formula & symmetry & system & functional & result & lab value \\
\hline
hexagonal KCo2In9 & P6/mmm, No. 191 & double counting: fixed, kelvin: 600 & PBEsol+DMFT at 600 K with a fixed double counting & DMFT magnetic-ion character of the band-edge states (lesser of the two edge values, 0 if there is no gap or a broad band defines it) 0.0 % & - \\
orthorhombic PtI4 & Fdd2, No. 43 & - & r2SCAN+rVV10 & cell volume per atom 33.5 Å³/atom & PtI4 (Pbca): volume 34.80 Å³/atom (diffraction) \\
Ni6V2O11 & R-3 & - & r2SCAN+U & magnetic moment 0.00 μB per atom & - \\
Cs2GeI3Cl3 & R3m & - & HSE06 & calculated energy band gap 1.49 eV & - \\